CuRh2O4 (I41/amd) was studied in r2SCAN, where its net magnetic moment μ equals 0.14 μ_B/atom. Within r2SCAN, LaCoAl4 (Pmma) is found to have a G of 65 GPa and an elastic modulus (E) of 156 GPa. ZnAl2GeN4 (I-42m) was studied in HSE06, where its computed energy band gap equals 4.23 eV. CrRh4 (I4/m, #87) was studied in r2SCAN, where its net magnetic moment μ equals 0.35 μ_B/atom. Within HSE06 with independent particles, MgB4 (Pnma, #62) (wavelength: 638) is found to have a HSE06 high-frequency dielectric constant in the independent-particle approximation of 9.54. Within r2SCAN+rVV10, Ta2VO6 (P42/mnm) is found to have a ΔH_f of -3.02 eV atom⁻¹. Within a photovoltaic cell's simulation (drift-diffusion, with HSE06's gap and AMSET on r2SCAN's bands), Na3BiO3 (I-43m, #217) is found to have a photovoltaic efficiency η in sunlight of 0 %. ThGeSe (I4/mmm, #139) was studied in r2SCAN, where its G equals 56 GPa and its elastic modulus (E) equals 141 GPa. chalcopyrite CdSiAs2 was studied in r2SCAN, where its E_rel (α-NaFeO2 type) equals 272 meV per atom. La2ZnPtO6 (P21/c) was studied in r2SCAN, where its net magnetic moment μ equals 0.00 μ_B/atom. Within r2SCAN, Sm2PdO4 (P2_1/c, #14) is found to have a ΔH_f of -2.85 eV atom⁻¹. Within r2SCAN, Cd3Ga2Te6 (C2) is found to have a G of 14.7 GPa and an elastic modulus (E) of 38 GPa. Within r2SCAN+rVV10, Se2I2 (Aea2, #41) is found to have a density ρ of 4.95 g/cm^3, an energy relative to the most stable decomposition products of 9 meV per atom and an E_coh of 2.05 eV atom⁻¹. LaAlSi2 (P-3m1) was studied in r2SCAN, where its computed energy band gap equals 0.00 eV. Sr5Bi2O2 (P4/mmm, #123) was studied in r2SCAN+rVV10, where its density ρ equals 5.75 g/cm^3, its energy relative to the most stable decomposition products equals 61 meV per atom and its E_coh equals 4.25 eV atom⁻¹. ilmenite CdTiO3 was studied in HSE06, where its computed min. direct gap equals 4.76 eV. As measured, CdTiO3 (R-3) has a band gap of 3.98 eV (film, 125.07 nm, UV-Vis transmission). BaAgSF (P4/nmm, #129) was studied in HSE06, where its computed energy band gap equals 2.52 eV. Gd2Ni2O5 (P4/mmm, #123) was studied in HSE06 (remark: the magnetic order is undecided), where its largest local moment equals 6.98 Bohr magnetons and its magnetization equals 0.00 T. A (1 1 3)-oriented surface of Zr2Rh5Ga (P4/mmm, #123) was studied in r2SCAN, where its work function equals 4.27 eV. Within Boltzmann equation in r2SCAN, V5Si3N (P63/mcm) (temperature: 300) is found to have a mean relative phonon linewidth at room temperature (BTE, r2SCAN) of 0.75 % and a relative coherence contribution to the lattice thermal conductivity at room temperature (BTE, r2SCAN) of 2.16 %. Within vdW-DF3-opt2, 1T-ZrSe2 is found to have a ΔH_f of -1.36 eV atom⁻¹. SnV6O12 (P-1) was studied in r2SCAN+U, where its largest local moment equals 1.35 Bohr magnetons, its magnetization equals 0.42 T and its magnetic energy difference ΔE = E_other − E_FM (lowest-energy other order) equals 3 meV per magnetic atom. Within r2SCAN+rVV10, Bi2In2Se5 (P-3m1, #164) is found to have a ΔH_f of -0.48 eV atom⁻¹. Within r2SCAN+D4, MoBrCl3 (C2/m, #12) (remark: the magnetic order is undecided) is found to have a largest local moment of 0.64 Bohr magnetons, a magnetization of 0.09 T and a magnetic energy difference ΔE = E_other − E_FM (lowest-energy other order) of 0.0 meV per magnetic atom. Within r2SCAN, V2Cr2C3 (Cmcm, #63) is found to have an atomic volume of 9.4 Å3/atom. Within HSE06, Zn2As2O7 (Fd-3m, #227) is found to have a computed energy band gap of 2.67 eV. PrTiN2 (Pmmn) was studied in r2SCAN, where its bulk modulus equals 177 GPa. Within r2SCAN, harmonic, TiTa2B4 (Immm, #71) is found to have a lowest zone-centre optical mode frequency calculated with r2SCAN (negative if imaginary) of 154 cm^-1, a r2SCAN frequency of the highest-lying Γ phonon before the LO-TO correction of 863 cm^-1, a lowest r2SCAN vibrational frequency among modes that double the unit cell (negative for an imaginary mode) of 93 cm^-1, a wavenumber of the largest imaginary mode at the r²SCAN level (written as negative, 0 if absent) of 0 cm^-1, an upper limit of the r2SCAN phonon spectrum of 874 cm^-1 and an avg. phonon freq. (DFT, r2SCAN) of 449 cm^-1. Within HSE06, In4Sb3P (Pmm2, #25) is found to have a net magnetic moment μ of 0.00 μ_B/atom. YMoF6 (R-3, #148) was studied in r2SCAN, where its G equals 13 GPa and its elastic modulus (E) equals 21 GPa. A (0 1 1)-oriented surface of Co2GeP (P2_1/c, #14) (no spin) was studied in r2SCAN, where its work function equals 5.11 eV. Within DD-RSH-CAM with spin-orbit coupling, ZnSnSbP (Cc, #9) is found to have a computed excess of the smallest direct bandgap over the fundamental bandgap at the DD-RSH-CAM level of 0.00 eV.